DFT results

Within r2SCAN, PbSrSn<sub>2</sub>O<sub>6</sub> [P-6m2] (at p = 6 GPa) is found to have a calculated band gap of 3.2 eV.

Ni<sub>3</sub>AgIn<sub>6</sub> [P3m1] ((11-20) in-plane biaxial strain of -3.6%, no out-of-plane cell relaxation) was studied in PBEsol, where its mean distance to the nearest neighbour equals 2.541 Å, its shortest distance from Ag to its first shell of neighbours equals 2.682 Å and its longest distance from Ag to its first shell of neighbours equals 2.974 Å.

Within r2SCAN, MnFePt<sub>6</sub> [P4/mmm] (uniaxially strained by +1% along [110]) is found to have a density of states within about 0.2 eV of the Fermi level of 0.637 states/eV per atom, a spin polarisation near the Fermi level of 6.40 %, a largest spin moment on one atom of 4.090 μB, an energy relative to the unstrained cell of 1.220 meV/atom and a uniaxial stress, positive in tension of 2.463 GPa.

WMoS<sub>3</sub>Se [Cm] (-1.5% (100) biaxial strain) was studied in PBE+D3(BJ), where its lattice constant a equals 24.61 Å, its lattice constant b equals 3.138 Å, its lattice constant c equals 5.437 Å, its density equals 7.214 g/cm³, its mean distance to the nearest neighbour equals 2.414 Å and its shortest distance from W to its first shell of neighbours equals 2.386 Å.

Fe<sub>2</sub>ZrSi<sub>2</sub> [I4/mmm] (-1.2% (001) biaxial strain) was studied in PBEsol, where its density of states within about 0.2 eV of the Fermi level equals 0.911 states/eV per atom, its energy relative to the unstrained cell equals 3.789 meV/atom and its mean in-plane stress, positive in tension equals -3.265 GPa.

α-WB (uniaxially strained by -3% along [110]) was studied in PBEsol (remark: doubtful: the average over energy may be far from the value at the Fermi level itself, and can even change the other way), where its density of states within about 0.2 eV of the Fermi level equals 0.298 states/eV per atom.

TiSiO<sub>4</sub> [Cmmm] was studied in PBE, where its hole mass (harmonic mean over directions) equals 1.895 m_e, its shear modulus (Hill average) equals 144.5 GPa and its Young's modulus (Hill average) equals 359.9 GPa.

Within r2SCAN, Nb3Te4 [P63/m] (-2% uniaxial strain along [1-100]) is found to have a density of states within about 0.4 eV of the Fermi level of 0.385 states/eV per atom, an energy relative to the unstrained cell of 2.411 meV/atom and a uniaxial stress, positive in tension of -1.430 GPa.

body-centered tetragonal In (at p = 2 GPa) was studied in PBE+D4, where its resistivity times mean free path, ρλ (in the basal plane) equals 6.522 10⁻¹⁶ Ω m² and its resistivity times mean free path, ρλ (along c) equals 7.401 10⁻¹⁶ Ω m².

Within PBEsol, MgGeO3 [R32] (-1.2% biaxial strain in the (0001) plane) (remark: doubtful) is found to have a hole mass (harmonic mean over directions) of 2.474 m_e.

Within LDA, WTi<sub>3</sub>O<sub>8</sub> [Cm] ((001) in-plane biaxial strain of -2.4%, no out-of-plane cell relaxation) is found to have a density of states within about 0.4 eV of the Fermi level of 0.204 states/eV per atom, an energy relative to the unstrained cell of 20.43 meV/atom and a mean in-plane stress, positive in tension of -12.39 GPa.

Within PBEsol, HfGeO4 [Pc] is found to have a mean distance from the Ge site to its 7 nearest neighbours of 2.091 Å.

W3Ag [Cmmm] (at 4.5 GPa) was studied in PBEsol, where its longest distance from W to its first shell of neighbours equals 3.188 Å and its change in volume equals -1.727 %.

Al<sub>2</sub>Cu [P-3m1] (+1% (0001) biaxial strain) was studied in EAM (force field), where its energy relative to the unstrained cell equals 2.149 meV/atom and its mean in-plane stress, positive in tension equals 2.408 GPa.

ZrHf<sub>2</sub>Nb<sub>2</sub>N<sub>5</sub> [Imm2] (at the lattice parameters of ZrRu<sub>2</sub>Nb<sub>2</sub>N<sub>5</sub>) was studied in PBEsol, where its density of states within about 0.2 eV of the Fermi level equals 0.376 states/eV per atom.

Within LDA, SnSi<sub>5</sub> [P3m1] is found to have a shear modulus (Hill average) of 53.77 GPa, a Young's modulus (Hill average) of 132.8 GPa, an elastic constant C11 of 159.2 GPa, an elastic constant C12 of 49.50 GPa, an elastic constant C13 of 38.95 GPa and an elastic constant C33 of 178.2 GPa.

wurtzite BeS [P63mc] was studied in SevenNet-0 (machine-learned potential), where its shear modulus (Hill average) equals 50.06 GPa, its Young's modulus (Hill average) equals 127.9 GPa, its elastic constant C11 equals 173.1 GPa, its elastic constant C12 equals 67.25 GPa, its elastic constant C13 equals 54.83 GPa and its elastic constant C33 equals 164.6 GPa.

MgTa2O6 [P42/mnm] (-1.6% uniaxial strain along [001]) was studied in PBEsol, where its mean transverse strain equals 0.471 %.

W<sub>2</sub>ZrN<sub>3</sub> [P3m1] (at the lattice parameters of W<sub>2</sub>MoN<sub>3</sub>) was studied in rVV10+SOC, where its density of states within about 0.4 eV of the Fermi level equals 0.474 states/eV per atom.

Within PBE, GeSb<sub>2</sub>S<sub>4</sub> [I-4m2] is found to have a volume of 24 Å³/atom.

Sc<sub>2</sub>GaAlO<sub>6</sub> [Cm] (under uniaxial strain of -3% in the [010] direction, other dimensions fixed) was studied in r2SCAN+D3(BJ)-ATM, where its calculated band gap equals 3.5 eV.

Within PBEsol, a two-dimensional crystal of Ge<sub>2</sub>PBr (biaxially strained in plane by -1%) is found to have an ionization energy of 5.3 eV.

Within PBEsol, CaMgPt3O8 [R3m] is found to have a mean electron effective mass of 1.15 m_e.

WMoN2 [P-3m1] (+0.5% uniaxial strain along [0001]) was studied in optB88-vdW, where its volume equals 10 Å³/atom.

Within PBEsol, FePd [P6<sub>3</sub>/mmc] (shear strain of +5.4% between the [1-100] and [0001] directions) is found to have a mean distance to the nearest neighbour of 2.586 Å, a shortest distance from Pd to its first shell of neighbours of 2.580 Å and a longest distance from Pd to its first shell of neighbours of 2.717 Å.

ordered Zr<sub>0.2</sub>Ti<sub>0.8</sub>N [R-3m] (+1.6% (0001) biaxial strain) was studied in LDA, where its volume equals 10 Å³/atom.

A two-dimensional crystal of V<sub>2</sub>MoReSeS<sub>7</sub> was studied in PBE, where its net magnetic moment equals 0.1 μB/atom.

Within PBEsol, Mg<sub>2</sub>CrMoO<sub>8</sub> [Amm2] is found to have a formation energy of -2.3 eV/atom.

Within PBEsol, Mn<sub>2</sub>OSe [P-4m2] (+1% (001) biaxial strain) is found to have a net magnetic moment of 0.0 μB/atom.

A two-dimensional crystal of CdI<sub>2</sub> was studied in HSE06, where its calculated smallest direct gap equals 3.752 eV.

MgCdGeSiO6 [R3] (+1.5% biaxial strain in the (0001) plane) was studied in PBEsol, where its volume equals 10 Å³/atom.

Within GW (G0W0 from PBE), Cu<sub>2</sub>AlGaO<sub>4</sub> [P-3m1] is found to have a calculated band gap of 2.5 eV. Experiment gives CuAl0.5Ga0.5O2 (alloy, R-3m) a band gap of 2.84 eV (optical absorption).